rVV10 gives lithium metagermanate (Cmc21, #36) (remark: without LO-TO splitting) an ω_max(Γ) of 752 cm-1.
Experiment gives Pb5S2I6 (C2/m) an optical gap of 2.0 eV (approximate value, reflection spectra). HSE06 with spin-orbit coupling predicts that Pb5S2I6 (C2/m, #12) (structure from r2SCAN with the rVV10 vdW correction) has a calculated direct band gap of 1.98 eV.
HSE06 predicts that Tl2Te (C2/c) has an a of 16.101 Å, a lattice parameter b of 9.125 Å, a unit-cell edge length c of 32.025 Å and a lattice parameter β of 98.98 degrees.
Experimentally, ZnO (P63mc) has a bulk modulus of 143.6 GPa (ultrasonics). HSEsol predicts that B4 zinc oxide has a bulk modulus K of 158 GPa.
B3LYP gives Tl4Ta2S11 (P-1, #2) a ΔEf of -0.7 eV per atom.
As measured, Cs2CuCl4 (tetragonal layered, I4/mmm) has a saturation moment per atom of 0.1557 μB (in the basal plane, 2 K, SQUID magnetization). HSE06 predicts that cesium tetrachlorocuprate (Pnma, #62) has a magnetic moment per atom of 0.1 μ_B/atom.
When CuSbS2 (Pnma) is measured, the smallest direct gap is 1.41 eV (orthorhombic chalcostibite, powder, UV-VIS-NIR diffuse reflectance). LDA predicts that chalcostibite copper antimony disulfide has a calculated direct band gap of 0.92 eV.
As measured, MgTi2O5 (Cmcm) has a band gap of 3.6 eV (298 K). DD-RSH-CAM gives pseudobrookite-type magnesium dititanate (using the r²SCAN-relaxed structure) a calculated direct band gap of 5.99 eV.
When TmPO4 (I41/amd) is measured, the Young's modulus is 162 GPa (polycrystal, 98% dense) and the Poisson's ratio is 0.303 (polycrystal, 98% dense). RPBE gives xenotime thulium phosphate an isotropic modulus of rigidity of 61.9 GPa, a Young's modulus (isotropic average) of 159 GPa, a Poisson coefficient ν in the isotropic approximation of 0.286, an elastic stiffness coefficient c11 of 217 GPa, an elastic stiffness coefficient c12 of 24.7 GPa and an elastic stiffness coefficient c13 of 88.5 GPa.
B3LYP gives KBaB5O9 (P21/c, #14) a calculated Eg of 6.8 eV.
Experiment gives Mn3Sn (P63/mmc) a C13 of 18.1 GPa (hexagonal kagome, antiferromagnetic, single crystal, 300 K, resonant ultrasound spectroscopy). r2SCAN gives Mn3Sn (P63/mmc, #194) an isotropic modulus of rigidity of 42.6 GPa, a Young's modulus (isotropic average) of 106 GPa, a Poisson coefficient ν in the isotropic approximation of 0.243, an elastic stiffness coefficient c11 of 118 GPa, an elastic stiffness coefficient c12 of 36.5 GPa and an elastic stiffness coefficient c13 of 41.1 GPa.
Experiment gives FeGa3 (P42/mnm) a volume of 16.07 Å³/atom (diffraction). LDA predicts that iron trigallide (P42/mnm, #136) has an atomic volume of 15 Å^3/atom.
Experimentally, LaScO3 (Pnma) has a = 5.794, b = 8.095, c = 5.678 Å (295 K, on the paper's own axes). B3LYP gives orthorhombic lanthanum scandate an a of 5.851 Å, a lattice parameter b of 8.161 Å and a unit-cell edge length c of 5.708 Å.
revTPSS predicts that Mn2ZnAs2 (P-3m1) (remark: in its own antiferromagnetic order) has a magnetic moment per atom of 0.0 μ_B/atom.
When Au (Fm-3m) is measured, a = 4.079 Å (fcc, 298 K, X-ray diffraction). vdW-DF2 predicts that face-centered cubic gold has an a of 4.345 Å.
As measured, Sr4V2O4(Se2O5)(SeO3)4 (Fdd2) has a volume of 14.90 Å³/atom (296 K, diffraction). HSE06 gives Sr4V2O4(Se2O5)(SeO3)4 (Fdd2, #43) an atomic volume of 16 Å^3/atom.
As measured, Ba4Au3Ge20 (Pm-3n) has a = 10.797 Å (clathrate type I, 298 K). MS2 predicts that type-I clathrate Ba4Au3Ge20 has an a of 10.747 Å.
When CuFe2S3 (Pnma) is measured, the volume is 18.68 Å³/atom (diffraction). RPBE gives cubanite (CuFe2S3) (Pnma, #62) an atomic volume of 19 Å^3/atom.
In the lab, YbIn3 (Pm-3m) shows a = 4.616 Å (ordered Cu3Au type). revPBE predicts that L12 YbIn3 has an a of 4.723 Å.
In the lab, CrF3 (R-3c) shows an ordered moment of 3 μB (rhombohedral VF3 type, for Cr, neutron diffraction). OFR2 gives chromium(III) fluoride (R-3c, #167) a spin moment at the Cr site of 2.31 μ_B.
Experimentally, FePd3 (Pm-3m) has an ordered moment of 3 μB (for Fe, neutron diffraction) and an ordered moment of 0.51 μB (powder, for Pd, 300 K, neutron diffraction with magnetization). LDA predicts that L12 FePd3 has a spin moment at the Fe site of 3.17 μ_B and a spin moment at the Pd site of 0.35 μ_B.
As measured, CdIn2S4 (Fd-3m) has a refractive index of 2.55. r2SCAN gives CdIn2S4 (Fd-3m) (on the r2SCAN+D4 structure) (remark: of the electrons alone, at long wavelengths) a n of 2.52 and a n_max − n_min of 0.000.
BLYP predicts that lacunar spinel AlV4S8 (F-43m, #216) has a spin moment at the V site of 1.09 μ_B.
Experimentally, LiFePO4 (Pnma) has an ordered moment of 4.09 μB (olivine, orthorhombic, for Fe, quoted from earlier work). optB86b-vdW predicts that olivine lithium iron phosphate has a spin moment at the Fe site of 3.29 μ_B.